formula & space group & case & functional & result & measured \\
\hline
SnZrBa$_{6}$O$_{2}$ & P4/mmm & +1% uniaxial strain parallel to [001] & DFT (LDA) & a-axis lattice constant 5.326 angstrom; unit-cell edge length c 10.91 angstrom; ρ 5.718 g/cm³; mean distance to the closest neighbouring atom 2.895 angstrom; distance from barium to the closest atom in its first coordination shell 2.655 angstrom; maximum first-shell bond length around barium 2.801 angstrom & - \\
RbMo2NiO7 & P2/c & - & PBE+U & a-axis lattice constant 8.639 angstrom; unit cell dimension b 5.112 angstrom; unit-cell edge length c 7.260 angstrom; β (conventional cell) 101.5 deg & - \\
NiPdPtFe & Pmmm & (100) biaxial strain, ε = +2.4% & DFT-PBEsol & a-axis lattice constant 3.505 angstrom; unit cell dimension b 3.879 angstrom; unit-cell edge length c 3.900 angstrom; ρ 13.03 g/cm³; mean distance to the closest neighbouring atom 2.614 angstrom; distance from palladium to the closest atom in its first coordination shell 2.614 angstrom & - \\
B2 AlRu & Pm$\bar{3}$m & (111) biaxial strain, ε = +1.5% & DFT-PBEsol & a-axis lattice constant 2.997 angstrom; ρ 7.902 g/cm³; mean distance to the closest neighbouring atom 2.554 angstrom; distance from aluminum to the closest atom in its first coordination shell 2.554 angstrom; maximum first-shell bond length around aluminum 2.609 angstrom; strain perpendicular to the (111) plane -0.889 % & unstrained AlRu (Pm-3m): a = 2.992 Å (quoted from Fleischer et al.); unstrained AlRu (B2, Pm-3m): density 7.95 g/cm³ \\
Ti$_{3}$NbC$_{2}$Si$_{2}$ & Pmm2 & - & DFT-PBEsol & a-axis lattice constant 2.956 angstrom; unit cell dimension b 5.645 angstrom; unit-cell edge length c 6.467 angstrom; ρ 4.872 g/cm³; mean distance to the closest neighbouring atom 2.267 angstrom; distance from silicon to the closest atom in its first coordination shell 2.625 angstrom & - \\
ordered Si$_{0.5}$Ge$_{0.5}$ & Pmm2 & (001) biaxial strain, ε = +1.5% & DFT (LDA) & a-axis lattice constant 3.965 angstrom; unit cell dimension b 11.88 angstrom; unit-cell edge length c 5.427 angstrom; ρ 3.925 g/cm³; mean distance to the closest neighbouring atom 2.383 angstrom; distance from germanium to the closest atom in its first coordination shell 2.395 angstrom & - \\
GaSr$_{2}$SbO$_{6}$ & P4/mbm & - & DFT-PBEsol & a-axis lattice constant 5.493 angstrom; unit-cell edge length c 8.140 angstrom; ρ 6.257 g/cm³; mean distance to the closest neighbouring atom 2.090 angstrom; minimum Ga–neighbor distance d$_{min}$ 1.943 angstrom & GaSr2SbO6 (tetragonal, I4/m): density 6.22 g/cm³ \\
WNbO4 & Cmmm & at 4 GPa & DFT-PBE & a-axis lattice constant 7.065 angstrom; unit cell dimension b 7.011 angstrom; unit-cell edge length c 2.781 angstrom; ρ 8.216 g/cm³; mean distance to the closest neighbouring atom 1.997 angstrom; average distance from the W site to its 6 nearest neighbors 2.017 angstrom & - \\
LiInO2 & I41/amd & +1.2% biaxial strain in the (001) plane & DFT-PBE & a-axis lattice constant 4.427 angstrom; unit-cell edge length c 9.330 angstrom; ρ 5.584 g/cm³; mean distance to the closest neighbouring atom 2.196 angstrom; distance from lithium to the closest atom in its first coordination shell 2.218 angstrom; maximum first-shell bond length around lithium 2.218 angstrom & unstrained LiInO2 (tetragonal, α-LiFeO2 type, I41/amd): a = 4.316, c = 9.347 Å (X-ray diffraction) \\
ordered SnS$_{1.25}$Se$_{0.75}$ & Cm & - & DFT-PBEsol & a-axis lattice constant 12.84 angstrom; unit cell dimension b 7.420 angstrom; unit-cell edge length c 7.473 angstrom; ρ 4.958 g/cm³; mean distance to the closest neighbouring atom 2.607 angstrom; β (conventional cell) 124.9 deg & - \\
Ni$_{3}$Mn$_{2}$CrP$_{3}$ & Amm2 & (010) biaxial strain, ε = -1% & DFT-PBEsol & a-axis lattice constant 3.403 angstrom; unit cell dimension b 10.06 angstrom; unit-cell edge length c 5.772 angstrom; ρ 7.239 g/cm³; mean distance to the closest neighbouring atom 2.236 angstrom; distance from manganese to the closest atom in its first coordination shell 2.317 angstrom & - \\
rutile NbO2 & P42/mnm & - & DFT (LDA) & a-axis lattice constant 4.862 angstrom; unit-cell edge length c 2.862 angstrom; ρ 6.132 g/cm³; mean distance to the closest neighbouring atom 1.989 angstrom; minimum Nb–neighbor distance d$_{min}$ 1.989 angstrom & a = 4.84 Å (rutile), density 5.9 g/cm³ (rutile type) \\